Simulation summary

crystal, space group, system, functional, remark, result, measured
Pt2Rh3Au4, Fmm2, -, HSE06, -, spin polarization near the Fermi level -50.66 %; maximum spin magnetic moment on a single atom 1.397 μB, -
RbLiWO4, I-4, -, PBEsol, -, ε(0) 6, -
Tl2ThSnS4, P2/m, -, HISS+SOC, -, theoretical minimum vertical band gap 1.698 eV, -
Hf2WCu, P4/mmm, -, r2SCAN, -, ρ_calc 14.24 g/cc; average nearest-neighbour interatomic distance 2.835 angstrom; a-axis lattice constant 3.314 angstrom; lattice constant c 6.414 angstrom; avg. NN distance at the Hf site (14 neighbors) 3.028 angstrom, -
TiRu2RhAl2, Cmmm, -, optB88-vdW, -, electronic density of states near the Fermi level (within about 0.2 eV) 0.377 states/eV per atom, -
TiSi3C4, Cm, -, r2SCAN+D3(BJ)-ATM, -, directionally averaged hole effective mass (harmonic mean) 0.931 m_0, -
LiCa2NSe, P4/mmm, -, PET-MAD-S 1.6+D3(BJ) (machine-learned potential), -, shear modulus (VRH average) 54.07 GPa; Young's modulus (Voigt–Reuss–Hill average) 126.6 GPa; elastic tensor component C11 154.7 GPa; elastic tensor component C12 29.75 GPa; elastic tensor component C13 23.31 GPa; elastic tensor component C33 119.4 GPa, -
PdAl2, Fm-3m, strained +6.75% in shear between [110] and [001], EAM (force field), without LO-TO splitting, highest-frequency Γ mode without LO–TO splitting 227 1/cm, -
MgZrIrAl, F-43m, -, PBEsol, -, elastic tensor component C44 101.7 GPa; ν (Hill average) 0.312; longitudinal acoustic velocity (polycrystalline average) 5.278 km/s; aggregate shear-wave velocity VS 2.760 km/s; Debye temperature ΘD from the average sound velocity 362.2 K, -
PbZnSe2, Cm, -, HISS, -, theoretical E_gap 1.3 eV, -
HfZrV10, C2/m, "+1.6% biaxial strain in the (001) plane, other dimensions held", PBEsol, without LO-TO splitting, highest-frequency Γ mode without LO–TO splitting 257 1/cm, -
pyrite-type tin dioxide, Pa-3, uniaxial strain ε = +0.5% along [111], PBEsol, -, volume 11 Å3/atom, unstrained SnO2 (P42/mnm): volume 11.91 Å³/atom (diffraction)
ordered CdSnAs0.5Sb1.5, C2, uniaxial strain ε = +1.5% along [100], GAM, -, volume 37 Å3/atom, -
BAlPSb, R3m, -, PET-MAD-S 1.6 (machine-learned potential), -, formation enthalpy -0.2 eV per atom, -
Ti3NbB4, Cm, -, RPA@r2SCAN, -, "E_mix (ref. NbB and TiB, both Cmcm) -5.361 meV/atom", -
ordered Mg0.75Cd0.25, Fm-3m, -, PBEsol, -, electronic density of states near the Fermi level (within about 0.2 eV) 0.387 states/eV per atom; average Fermi velocity 11.27 10⁵ m/s, -